Within Tersoff (force field), wurtzite BeO (space group P63mc) (-2% biaxial strain in the (10-10) plane) is found to have a V/N of 7.2 Å³/atom. Measurements on unstrained BeO (P63mc) find a volume of 6.90 Å³/atom (diffraction). Within DFT-r2SCAN, Al2PAsO8 (space group Cmmm) (sheared by +1.2% between the [001] and [100] axes) is found to have a strain energy per atom of 0.942 meV/atom and a σ_shear of 2.962 GPa. Within DFT-PBEsol, CdPb2S3 (space group Immm) (remark: doubtful) is found to have an average electron effective mass of 0.19 m0. Na2ZnGeCl6 (space group R3) was studied in DFT-r2SCAN, where its static dielectric constant κ equals 7.2.